stannite-type Cu2MnSnS4: calculated and measured properties

### Band gap
| source | value | notes |
|---|---|---|
| BEEF-vdW | 0.00 eV | calculated |
| r2SCAN+rVV10 | 0.00 eV | calculated |
| RPBE | 0.00 eV | calculated |
| PBEsol+DMFT | 0.63 eV | calculated |
| hybrid DFT (HSE06) | 1.34 eV | calculated |
| DFT (LDA) | 0.00 eV | calculated |
| WC | 0.00 eV | calculated |
| r2SCAN+U | 1.00 eV | calculated |
| PBE+U | 0.19 eV | calculated |
| DFT-PBE | 0.00 eV | calculated |
| optB86b-vdW | 0.00 eV | calculated |
| DFT-PBEsol | 0.00 eV | calculated |
| vdW-DF-cx | 0.00 eV | calculated |
| DFT (r2SCAN) | 0.42 eV | calculated |
| experiment | 1.59 eV | stannite, direct |

### Net moment
| source | value | notes |
|---|---|---|
| vdW-DF-cx | 0.604 μB/atom | calculated |
| hybrid DFT (HSE06) | 0.625 μB/atom | calculated |
| PBE+U | 0.624 μB/atom | calculated |
| BEEF-vdW | 0.621 μB/atom | calculated |
| DFT (r2SCAN) | 0.62 μB/atom | calculated |
| DFT-PBE | 0.612 μB/atom | calculated |
| r2SCAN+U | 0 μB/atom | calculated |
| DFT-PBEsol | 0.601 μB/atom | calculated |
| r2SCAN+rVV10 | 0.624 μB/atom | calculated |
| DFT (LDA) | 0.595 μB/atom | calculated |
| AM05 | 0.621 μB/atom | calculated |
| rSCAN | 0.625 μB/atom | calculated |
| SCAN | 0.622 μB/atom | calculated |
| RPBE | 0.606 μB/atom | calculated |
| experiment | 0.5875 μB | saturation moment per atom, in a saturating field, 1.4 K, vibrating-sample magnetometry |

### Néel temperature
| source | value | notes |
|---|---|---|
| DFT (r2SCAN) | 15 K | calculated |
| experiment | 8.8 K | for Mn, of the Mn moments, by neutron diffraction and magnetic susceptibility, on a single crystal |